Task: estimate the GGA-PBEsol result for ordered AuCl0.5Br0.5 (space group Amm2) (remark: doubtful).
Answer: lattice constant c 11.65 Å

Q: What does PBE+D3(BJ) give for TaW2SnSe3S5 (space group P3m1) (remark: doubtful: the k-mesh, or the interpolation on it, may be too coarse)?
A: The lattice constant c is 24.95 Å, the density is 7.445 g/cm³ and the mean distance to the nearest neighbour is 2.505 Å.

Task: estimate the GGA-PBE result for intermetallic AuCuSn2 (space group P-3m1) (-0.8% biaxial strain in the (10-10) plane).
Answer: lattice constant c 5.293 Å, density 9.690 g/cm³, mean distance to the nearest neighbour 2.706 Å, shortest distance from Cu to its first shell of neighbours 2.646 Å, longest distance from Cu to its first shell of neighbours 2.775 Å and strain normal to the (10-10) plane 1.033 %
In experiments on unstrained AuCuSn2 (P-3m1), a = 4.26, c = 5.269 Å (single crystal, X-ray diffraction).

Task: estimate the GGA-PBE result for the lithium cobalt iron germanide LiCo3Fe3Ge4 (space group R3m) (+1% biaxial strain in the (11-20) plane).
Answer: lattice constant c 19.31 Å, density 7.587 g/cm³, mean distance to the nearest neighbour 2.429 Å, shortest distance from Ge to its first shell of neighbours 2.399 Å, longest distance from Ge to its first shell of neighbours 2.582 Å and strain normal to the (11-20) plane -0.665 %

Q: What does GGA-PBEsol give for intermetallic Fe5Co2MnNi2 (space group P4/mmm) (-2% uniaxial strain along [100])?
A: The lattice constant c is 13.47 Å, the density is 8.650 g/cm³, the mean distance to the nearest neighbour is 2.416 Å, the shortest distance from Mn to its first shell of neighbours is 2.423 Å, the longest distance from Mn to its first shell of neighbours is 2.905 Å and the mean transverse strain is 0.959 %.

Task: estimate the GGA-PBEsol result for nickeline (nickel arsenide) (+2% biaxial strain in the (10-10) plane).
Answer: lattice constant c 5.042 Å, density 7.859 g/cm³, mean distance to the nearest neighbour 2.422 Å, shortest distance from As to its first shell of neighbours 2.422 Å, longest distance from As to its first shell of neighbours 2.434 Å and strain normal to the (10-10) plane -2.297 %
In the lab, unstrained NiAs (NiAs type, P63/mmc) shows a = 3.619, c = 5.049 Å. In the lab, unstrained NiAs (nickeline, P63/mmc) shows a density of 7.78 g/cm³ (from specific gravity).

Q: What does GGA-PBE give for La438 (La4Ni3O8) (space group I4/mmm) (-1% biaxial strain in the (100) plane)?
A: The lattice constant c is 26.06 Å, the density is 6.975 g/cm³, the mean distance to the nearest neighbour is 2.149 Å, the shortest distance from La to its first shell of neighbours is 2.354 Å, the longest distance from La to its first shell of neighbours is 2.638 Å and the strain normal to the (100) plane is 0.713 %.
Measurements on unstrained La4Ni3O8 (I4/mmm) find a = 3.963, c = 26.037 Å (15 K, neutron powder diffraction).

Q: What does GGA-PBEsol give for CdZnSi2O6 (space group R3) (+2% uniaxial strain along [1-100])?
A: The lattice constant c is 14.45 Å, the density is 5.550 g/cm³, the mean distance to the nearest neighbour is 1.843 Å, the shortest distance from Cd to its first shell of neighbours is 2.155 Å, the longest distance from Cd to its first shell of neighbours is 2.471 Å and the mean transverse strain is -0.578 %.

Task: estimate the GGA-PBEsol result for CsSnI2Br perovskite (space group P4/mmm) (+1% uniaxial strain along [100]).
Answer: lattice constant c 5.746 Å, density 4.389 g/cm³, mean distance to the nearest neighbour 3.234 Å, shortest distance from I to its first shell of neighbours 3.088 Å, longest distance from I to its first shell of neighbours 3.121 Å and mean transverse strain -0.098 %

Q: What does rev-vdW-DF2 give for the titanium tungsten telluride TiWTe4 (space group P-6m2) (remark: doubtful)?
A: The lattice constant c is 13.87 Å.

Task: estimate the GGA-PBEsol result for CsTiICl2 (space group P4/mmm) (-1.5% uniaxial strain along [100]).
Answer: lattice constant c 5.692 Å, density 4.314 g/cm³, mean distance to the nearest neighbour 2.796 Å, shortest distance from Ti to its first shell of neighbours 2.497 Å, longest distance from Ti to its first shell of neighbours 2.846 Å and mean transverse strain 0.600 %

Q: What does PBE+D3(BJ) give for AlBNP (space group P-6m2) (-2% uniaxial strain along [11-20])?
A: The lattice constant c is 6.499 Å, the density is 2.482 g/cm³, the mean distance to the nearest neighbour is 1.808 Å, the shortest distance from N to its first shell of neighbours is 1.809 Å, the longest distance from N to its first shell of neighbours is 1.816 Å and the mean transverse strain is 0.344 %.

Q: What does GGA-PBEsol give for SrHfCu10 (space group P6/mmm) (+0.75% biaxial strain in the (10-10) plane)?
A: The lattice constant c is 8.119 Å, the density is 8.750 g/cm³, the mean distance to the nearest neighbour is 2.518 Å, the shortest distance from Hf to its first shell of neighbours is 2.826 Å and the longest distance from Hf to its first shell of neighbours is 3.184 Å.

Task: estimate the GGA-PBEsol result for manganese gallium nitride (Mn3GaN) (space group P4/mmm) (+3% biaxial strain in the (001) plane) (remark: not the ground state; doubtful: the cells may be in different spin or electronic states, so their differences needn't come from the stated change).
Answer: lattice constant c 3.685 Å, density 7.525 g/cm³, mean distance to the nearest neighbour 2.042 Å, shortest distance from Ga to its first shell of neighbours 2.666 Å and strain normal to the (001) plane -1.229 %

Q: What does rev-vdW-DF2 give for the zinc lead oxide ZnPbO2 (space group P4mm) (-2% uniaxial strain along [100])?
A: The lattice constant c is 4.075 Å, the density is 7.731 g/cm³, the mean distance to the nearest neighbour is 2.112 Å, the shortest distance from O to its first shell of neighbours is 2.006 Å, the longest distance from O to its first shell of neighbours is 2.062 Å and the mean transverse strain is 0.989 %.

Q: What does GGA-PBEsol give for K2BaGeO4 (space group I-4) (remark: doubtful)?
A: The lattice constant c is 9.188 Å.